Simulation summary

In the lab, unstrained SnPbO3 (Fd-3m) shows a volume of 15.39 Å³/atom (diffraction). Calculations on SnPbO3 in Amm2, no. 38 (-3.6% equibiaxial strain in (001)) with CHGNet 0.3.0 (machine-learned potential) yield a cell volume per atom of 14 Å³ per atom.